DFT results

Formula & Space group & Case & Theory & Remark & Result & measured \\
\hline
LuSBr & Pmmn & neutral S vacancy, 24-atom cell, from the pure elements & rVV10 & - & formation enthalpy 4.90 eV & - \\
YSc4GaN6 & P2/m & neutral N vacancy (site 3 of 4), 24-atom cell, from the pure elements & PBEsol & - & formation enthalpy 3.93 eV & - \\
RuIr$_{3}$ & #221 & - & PBEsol & - & density of states within about 0.4 eV of the Fermi energy 0.885 states/eV per atom & - \\
TaSn$_{3}$S$_{6}$Se$_{2}$ & #6 & free-standing 2D crystal, 2-layer slab & HSE06+D3(BJ) & doubtful & work function 5.39 eV & - \\
PtSeTe & #11 & - & HSE06 & doubtful: it includes the strain energy of another functional's geometry & formation energy -0.46 eV per atom & - \\
6H-perovskite Ba$_{3}$LaRu$_{2}$O$_{9}$ & - & - & HLE16 & - & largest single-site spin moment (m$_{max}$) 1.886 Bohr magnetons & ordered moment 1.4 μB (6-layer polytype, for Ru, 1.6 K, neutron powder diffraction) \\
V$_{8}$Mo$_{4}$Cr & #12 & - & r2SCAN+rVV10 & - & cell volume per atom 13.7 A^3/atom & - \\
V2Ru5Ir & Amm2 & neutral Ru-on-V antisite (site 2 of 2), 32-atom cell, from the pure elements & PBEsol & - & formation enthalpy 0.35 eV & - \\
La$_{2}$IrPd & #38 & - & mBEEF & - & density of states within about 0.2 eV of the Fermi energy 0.564 states/eV per atom; average Fermi velocity 5.228 10⁵ m/s & - \\
VPd3 & Pm-3m & In substituting for V, 1 in 8 & r²SCAN & - & spin polarization near the Fermi level 52.75 %; largest single-site spin moment (m$_{max}$) 1.751 Bohr magnetons & - \\
Sr$_{6}$GeN$_{2}$(110) surface & #12 & film 9.5 angstroms in thickness & rev-vdW-DF2 & doubtful: it includes the strain energy of another functional's geometry & specific surface energy 0.47 J m⁻² & - \\
ZnMoO$_{4}$ & #12 & - & PBEsol & - & computed maximum gap around the Fermi energy 3.411 eV; computed HOMO-LUMO energy gap ΔE$_{HL}$ 3.411 eV & ZnMoO4 (wolframite, P2/c): band gap 3.22 eV \\
HfZr3C2 & P-3m1 & N substituting for C (next to 6 Zr), 1 in 12 & SG4 & doubtful: it includes the strain energy of another functional's geometry & energy of substitution -2.03 eV & - \\
BaAl2Ge2 & I4/mmm & (101) surface, 12.1 Å film & PBEsol & - & work function 4.14 eV & - \\
Ti4GeSb7 & Pm & neutral Sb vacancy (site 3 of 7), 24-atom cell, from the pure elements & LDA & doubtful: it includes the strain energy of another functional's geometry & formation enthalpy 2.29 eV & - \\
ScIrO$_{4}$ & #14 & - & SevenNet-0 (machine-learned potential) & - & G$_{H}$ 50.94 GPa; Hill-averaged Young's modulus 137.2 GPa; polycrystalline Poisson's ratio ν (Hill average) 0.347; longitudinal sound speed in the polycrystalline material 5.476 km/s; shear sound speed (polycrystalline) 2.654 km/s; Debye temperature from elastic constants 393.1 K & - \\
Ti2PdSi2 & P4/mbm & - & PBEsol & - & computed band gap 0.00 eV & - \\
Pd$_{2}$NiF$_{8}$(100) surface & #12 & film 13.4 angstroms in thickness & SOGGA & not the ground state; doubtful: the run may have ended in a false, metastable or unconverged electronic or spin state & density of states within about 0.2 eV of the Fermi energy 0.457 states/eV per atom; spin polarization near the Fermi level -8.62 %; largest single-site spin moment (m$_{max}$) 0.915 Bohr magnetons & - \\
ZrCu$_{4}$Al$_{8}$ & #71 & neutral Cu monovacancy (VCu), 26-atom host supercell & OFR2 & - & density of states within about 0.4 eV of the Fermi energy 0.334 states/eV per atom & - \\
Co$_{3}$Ni$_{3}$Si$_{4}$ & #25 & neutral Ni monovacancy (VNi) (next to 2 Co, 3 Ni and 6 Si), 30-atom supercell, elemental reference states & GAM & doubtful: it includes the strain energy of another functional's geometry & formation enthalpy 2.52 eV & - \\
La$_{2}$YAg & #12 & neutral Ag monovacancy (VAg), 32-atom host supercell & r²SCAN & - & mean outward NN displacement Δr around the defect -0.043 Å; largest displacement magnitude among host-lattice atoms 0.124 Å & - \\
Sr$_{3}$Ca$_{15}$Bi$_{2}$Te$_{16}$ & #1 & two dopants in close proximity & r²SCAN & - & shortest Bi–Bi distance 3.246 Å & - \\
Ag$_{7}$Cu(110) surface & #123 & film 8.1 angstroms in thickness & HSE06 & - & work function 3.92 eV & - \\
ScPd$_{5}$S & #123 & neutral Sc monovacancy (VSc), 28-atom supercell, elemental reference states & r²SCAN & - & formation enthalpy 4.51 eV & - \\
SnSi$_{5}$ & #1 & As-for-Si substitution (AsSi) (site 8 of 10), site fraction 1/30 & HSE06 & - & computed HOMO-LUMO energy gap ΔE$_{HL}$ 0.000 eV & - \\
Hf$_{2}$Zr$_{2}$VN$_{5}$(100) surface & #12 & film 13.7 angstroms in thickness & HISS & - & net spin moment 0.19 Bohr magnetons per atom & - \\
Sn$_{2}$GeSi$_{11}$ & #8 & Ga-for-Sn substitution (GaSn) (site 1 of 2), site fraction 1/6 & r2SCAN+rVV10 & - & computed HOMO-LUMO energy gap ΔE$_{HL}$ 0.000 eV & - \\
AgIn$_{5}$S$_{4}$Se$_{4}$ & #111 & neutral In monovacancy (VIn) (next to 4 S), 28-atom supercell, elemental reference states & LDA & doubtful: it includes the strain energy of another functional's geometry & formation enthalpy 3.82 eV & - \\
BaSrRhO$_{3}$(100) surface & #12 & film 19.6 angstroms in thickness & PBEsol & - & specific surface energy 0.59 J m⁻² & - \\
La$_{5}$Ru$_{2}$Ga & #69 & Y-for-La substitution (YLa) (site 1 of 3), site fraction 1/20 & rev-vdW-DF2 & doubtful: it includes the strain energy of another functional's geometry & energy of substitution -0.30 eV & - \\
Cu$_{3}$AsS$_{4}$ & #215 & Be-for-Cu substitution (BeCu), site fraction 1/12 & r²SCAN & - & a-axis length 5.249 Å; doped-site bond distance d$_{avg}$, averaged over the 4 nearest neighbours 2.121 Å; relative variation of the volume per atom -0.455 % & - \\
La$_{3}$Te$_{2}$S & #164 & - & PBEsol & - & density of states within about 0.2 eV of the Fermi energy 0.658 states/eV per atom; G$_{H}$ 29.98 GPa; Hill-averaged Young's modulus 78.52 GPa; second-order elastic constant C$_{11}$ 107.0 GPa; second-order elastic constant C$_{12}$ 36.53 GPa; second-order elastic constant C$_{13}$ 61.15 GPa & - \\